Calculated properties

At the DFT-HSE06 level, the (100) surface of Cs2TiClBr5 in I4mm (7.5 Å film) shows a calculated band gap of 3.01 eV.
At the DFT-PBEsol level, a neutral In vacancy defect (Vac(In)) (site 5 of 6) in ordered InP0.5Sb0.5 in Pm, monoclinic (24 atoms per supercell) shows a calculated HOMO-LUMO gap of 0.000 eV.
According to HISS, the (11-20) surface plane of CuGePS in R3m, rhombohedral (d_slab = 5.6 Å) has an ionization potential of 5.98 eV.
At the DFT-PBEsol level, Y2HfP3 in C2/m shows a DOS near EF (about ±0.4 eV) of 0.261 states/eV per atom.
At the DFT-HSE06 level, the (10-10) surface plane of BaIr in P6_3/mmc, hexagonal (d_slab = 11.3 Å) (remark: doubtful: the cells may differ in a second way, such as a distortion that only some of them made, so their differences needn't come from the stated change) shows a work function φ of 2.87 eV.
At the AM05 level, a substitutional O impurity at the P site (O(P)) (3-fold site) in NiPV in P-62m, hexagonal (1 in every 9 substituted) shows a DOS near EF (about ±0.4 eV) of 0.959 states/eV per atom.
At the DFT-PBEsol level, a substitutional Hf impurity at the Bi site (Hf(Bi)) in pyroxene-type BiGaO3 (1 in every 8 substituted) shows an energy of substitution of -4.23 eV.
At the DFT-PBEsol level, InO2Sc in Ima2, orthorhombic shows a volume per atom of 16.4 Å³/atom.
According to DFT-PBEsol, a substitutional Co impurity at the Ge site (Co(Ge)) in Cr3Ge in Pm-3n, cubic (1 in every 8 substituted) has an energy of substitution of 0.88 eV.
According to DFT-HSE06, Cl4I2NbRb in P-1, triclinic (remark: doubtful: it includes the strain energy of another functional's geometry) has a ΔE_mix vs. R-3 RbNbCl6 and R-3 RbNbI6 of 6.313 meV/atom.
According to DFT-HSE06, Ag2Al2Cu in Imm2, orthorhombic has a calculated band gap of 0.00 eV.
At the DFT-PBEsol level, the (100) surface plane of Al5AuIrLa in Imm2, orthorhombic (d_slab = 10.3 Å) shows a surface energy of 1.45 J m⁻².
According to PET-OMAD-S+D3(BJ) (machine-learned potential), a nanosheet of ordered Hf0.75Zr0.25S2 in R-3m, rhombohedral (1-layer slab) has a cleavage energy of 0.59 J m⁻².
According to DFT-HSE06, the (100) surface of Mg4Y3Cu2 in C2/m (7.7 Å film) has a calculated band gap of 0.00 eV.
According to DFT (LDA), the (0001) surface plane of alpha-cobalt in P6_3/mmc, hexagonal (d_slab = 13.9 Å) has a DOS near EF (about ±0.2 eV) of 0.890 states/eV per atom, a degree of spin polarisation around EF of -53.63 %, a maximum spin magnetic moment on a single atom of 1.682 μ_B, a magnetocrystalline anisotropy energy (MAE, easy axis positive) of 0.028 meV/atom, a magnetocrystalline anisotropy energy per unit film area (positive for an easy axis) of 0.616 mJ/m² and an atomic orbital magnetic moment (most magnetic element) of 0.066 μ_B.
At the DFT (LDA) level, the (0001) surface plane of Fe3Ni in R-3m, rhombohedral (d_slab = 5.7 Å) shows a magnetic moment of 2.22 μ_B/atom.
According to DFT-r2SCAN, the (001) surface plane of Mo8TaTi3 in Immm, orthorhombic (d_slab = 4.8 Å) has a work function φ of 3.81 eV.
At the DFT-PBEsol level, the (110) surface plane of cobalt(II) chromate (CoCrO4) in Cmcm, orthorhombic (d_slab = 4.5 Å) shows a magnetic moment of 0.13 μ_B/atom.
According to DFT-PBEsol, NiPY2 in Amm2, orthorhombic has a volume per atom of 19.6 Å³/atom.
According to DFT-HSE06, a substitutional Na impurity at the Pt site (Na(Pt)) in L12 Cu3Pt (dopant: Na, 25%) has a DOS near EF (about ±0.4 eV) of 0.229 states/eV per atom.
According to LDA+U, a nanosheet of copper peroxide (CuO2) in R-3m, rhombohedral (layer count 4) has a work function φ of 7.97 eV.
At the rVV10 level, a substitutional Sn impurity at the Sb site (Sn(Sb)) (site 2 of 3) in SSb in P-3m1, trigonal (1 in every 24 substituted) shows a cell length a of 4.051 Å, a lattice parameter c of 22.33 Å, an average distance from the impurity site to the 6 nearest atoms of 2.923 Å and a relative variation of the volume per atom of 0.203 %.
According to DFT-r2SCAN, AlB2Fe2 in Cmmm, orthorhombic has a DOS near EF (about ±0.4 eV) of 0.217 states/eV per atom, a degree of spin polarisation around EF of 10.93 % and a maximum spin magnetic moment on a single atom of 1.570 μ_B. As measured, it has an ordered moment of 1 μB (orthorhombic AlFe2B2 type, powder, for Fe, magnetometry).
According to HSE06+D3, a nanosheet of H2LiN in C2/c, monoclinic (1-layer slab) has an out-of-plane distance between the outermost atoms of 3.400 Å, a cell length a of 3.364 Å and a unit-cell edge length b of 4.695 Å.
At the HSE12 level, a substitutional Bi impurity at the Se site (Bi(Se)) in AgIn2PSe2 in I-4m2, tetragonal (1 in every 10 substituted) shows a calculated max. energy gap near EF of 0.815 eV, a calculated HOMO-LUMO gap of 0.815 eV, a cell spin magnetic moment of 1 μ_B and a maximum spin magnetic moment on a single atom of 0.326 μ_B.
According to DFT-PBEsol, the (110) surface plane of FeSc4Zn3 in P4/mmm, tetragonal (d_slab = 11.3 Å) has a magnetic moment of 0.05 μ_B/atom.
According to PBEsol+D3(BJ), Al5As25B5Ga14Si in Cm, monoclinic has a calculated max. energy gap near EF of 0.589 eV and a calculated HOMO-LUMO gap of 0.000 eV.
According to DFT-r2SCAN, Ag2Al8Cu3 in Cmmm, orthorhombic has a volume per atom of 16.1 Å³/atom.
At the r²SCAN+rVV10+SOC level, the (110) surface plane of Mo4TaW5 in P4/mmm, tetragonal (d_slab = 4.5 Å) (remark: doubtful) shows a DOS near EF (about ±0.2 eV) of 1.050 states/eV per atom.
At the r²SCAN+rVV10 level, a neutral H interstitial in Ca5CoO6 in C2/m (36-atom cell, from the pure elements) (remark: doubtful: it includes the strain energy of another functional's geometry) shows a defect formation enthalpy ΔHf of 0.79 eV.
According to DFT-PBEsol, the (110) surface plane of MnP-type iridium monosilicide (d_slab = 9.8 Å) has a DOS near EF (about ±0.2 eV) of 0.398 states/eV per atom.
At the GAM level, a neutral Si vacancy defect (Vac(Si)) (next to 4 Si) in ordered Si0.5Ge0.375Sn0.125 in Amm2, orthorhombic (32-atom host supercell, chemical potentials taken from the elemental phases) (remark: doubtful: it includes the strain energy of another functional's geometry) shows a defect formation enthalpy ΔHf of 0.88 eV.